DFT results

We ran revPBE+D3 on K3SmGa3B12S12I in No. 182 and found that its volume is 20.2 Å³/atom. Measurements on it find a volume of 21.05 Å³/atom (293 K, diffraction).

When hexagonal palladium silicide is calculated with vdW-DF3-opt2, the volume is 14.2 Å³/atom. Measurements on it find a volume of 13.94 Å³/atom (diffraction).

When half-Heusler HfCoSb is calculated with PBE0, the volume is 18.1 Å³/atom.

We ran optB86b-vdW on manganese silicide (Mn15Si26) in No. 122 and found that its volume is 11.9 Å³/atom. When it is measured, the volume is 12.18 Å³/atom (diffraction).

When lutetium cobalt boride (LuCo3B2) in No. 191 is calculated with r2SCAN, the volume is 10.5 Å³/atom. When it is measured, the volume is 10.77 Å³/atom (diffraction).

We ran B3LYP on A15 Nb3Pb and found that its volume is 19.6 Å³/atom. Experiment gives it a volume of 18.30 Å³/atom (diffraction).

When potassium indium selenide (KInSe2) in No. 15 is calculated with MS2, the volume is 32.1 Å³/atom. Measurements on KInSe2 (C2/c) find a volume of 31.17 Å³/atom (diffraction).

We ran PBE0 on Nd10OSe14 in No. 142 and found that its volume is 25.5 Å³/atom. As measured, it has a volume of 25.10 Å³/atom (293 K, diffraction).

We ran revTPSS on the Zr-Ga compound Zr2Ga in No. 140 and found that its volume is 19.9 Å³/atom. Experiment gives Zr2Ga (I4/mcm) a volume of 20.39 Å³/atom (diffraction).

When spinel zinc thiochromite in No. 227 is calculated with PBE0, the volume is 17.9 Å³/atom. Measurements on ZnCr2S4 (Fd-3m) find a volume of 17.72 Å³/atom (diffraction).

When Co2MnGe in Fm-3m is calculated with rVV10, the volume is 11.9 Å³/atom.

When indium monotelluride in No. 225 is calculated with revPBE, the volume is 32.0 Å³/atom. Experiment gives it a volume of 29.22 Å³/atom (diffraction).